First-principles data

With GGA-PBEsol, we obtain for InGaTe2 (space group I4/mcm, tetragonal) a volume of 28.4 Å³ per atom.
Calculations on CaYSe2 (space group R-3m, rhombohedral) (+4.5% biaxial strain in the (0001) plane) with vdW-DF2 yield a volume of 28.0 Å³ per atom.
Calculations on Ru2AgCu3 (space group Amm2, orthorhombic) with AM05 yield a volume of 13.1 Å³ per atom.
Calculations on C8H19AlCl2N2 (space group P2_1, monoclinic) with SevenNet-l3i5+D3(BJ) (machine-learned potential) yield a volume of 9.3 Å³ per atom. Experimentally, it has a volume of 9.81 Å³/atom (100 K, diffraction).
With r²SCAN, we obtain for Ge7C (space group Pmm2, orthorhombic) (+3% biaxial strain in the (010) plane) a volume of 20.7 Å³ per atom.
Calculations on Mn2CoSi3 (space group Cmmm, orthorhombic) (+1.5% uniaxial strain along [100]) with CHGNet 0.3.0 (machine-learned potential) yield a volume of 13.4 Å³ per atom.
Calculations on UIr2Ge2 (space group I4/mmm, tetragonal) (+2% biaxial strain in the (001) plane) with CHGNet 0.3.0 (machine-learned potential) (remark: not the ground state) yield a volume of 17.9 Å³ per atom.
With GGA-PBEsol, we obtain for In4TeS3 (space group Pm, monoclinic) (remark: doubtful: it relaxed to a cell whose proportions differ from the given one's by over 8%) a volume of 25.0 Å³ per atom.
With r²SCAN+rVV10, we obtain for V4Pd (space group Fmmm, orthorhombic) (at 12 GPa) a volume of 12.8 Å³ per atom.
Calculations on LiF5 (space group I41/amd) with r²SCAN yield a volume of 11.3 Å³ per atom.
Calculations on HgN3 (mercurous azide) (space group P2_1/c, monoclinic) with vdW-DF-cx yield a volume of 15.7 Å³ per atom.
With PET-OMat-S (machine-learned potential), we obtain for Fe9Al2Zn (space group P-3m1, trigonal) a volume of 12.2 Å³ per atom.